Computed values

formula	symmetry	case	method	result	experiment
Ti4NiGaN2	P-6m2	(11-20) surface, 4.4 Å film	HSE06	density of states within about 0.2 eV of the Fermi energy 0.353 states/eV per atom	-
vacancy-ordered double perovskite Cs2TeBr6	Fm-3m	-	r2SCAN	average volume per atom 38 Å³ per atom	volume 35.71 Å³/atom (diffraction)
Ta2Ti3C5	R-3m	neutral Ti vacancy (VTi) (site 2 of 2), calculated in a cell of 40 atoms	HSE06	density of states within about 0.4 eV of the Fermi energy 0.196 states/eV per atom	-
BaZrSiO5	C2/c	K substituting for Ba, 1 in 4	r2SCAN	total magnetization of the cell 1 Bohr magnetons; highest spin moment of any atom 0.165 Bohr magnetons	-